DFT results

We ran PBE on SnSi2 (I4/mmm) (remark: doubtful: it includes the strain energy of another functional's geometry) and found that its energy relative to the P-3m1 structure is 197.4 meV/atom.
When Al2NP (P3m1) (fixed Ga2NP cell) is calculated with PET-MAD-S 1.6 (machine-learned potential), the elastic constant C44 is 61.17 GPa.
When a freestanding sheet of cuprous bromide (CuBr) (fixed CuI cell) is calculated with LDA, the ionization potential is 5.44 eV.
We ran PBE on Hf2S3O (P21) and found that its mean electron effective mass is 0.88 electron masses.
We ran PBE0 on Sc3AlN4 (C2/m) and found that its theoretical band gap is 2.05 eV.
We ran PBE+U on BaCoV3O10 (P-1) and found that its formation energy is -2.33 eV per atom.
When PbCdS2 (P3m1) (at 4 GPa) is calculated with r²SCAN, the lattice constant a is 4.058 Å, the lattice constant c is 7.745 Å, the density is 5.771 g/cm³, the mean distance to the nearest neighbour is 2.557 Å, the shortest distance from S to its first shell of neighbours is 2.482 Å and the longest distance from S to its first shell of neighbours is 2.724 Å.
We ran PBE on AuInSb2 (P3m1) and found that its formation energy is 0.06 eV per atom.
When B2NP (P3m1) is calculated with PBEsol, the elastic constant C44 is 167.3 GPa.
We ran PET-MAD-S 1.6 (machine-learned potential) on Zr3C2 (P63/mmc) and found that its volume is 16.0 Å³ per atom.
When CrTa2C3 (Immm) is calculated with PBEsol, the density of states within about 0.2 eV of the Fermi level is 0.335 states/eV per atom, the spin polarisation near the Fermi level is 16.07 % and the largest spin moment on one atom is 1.889 μB.
When Co2Zr (Fd-3m) (biaxially strained by +0.5% in the (001) plane) is calculated with EAM (force field), the volume is 13.9 Å³ per atom. When unstrained Co2Zr (Fd-3m) is measured, the volume is 13.89 Å³/atom (diffraction).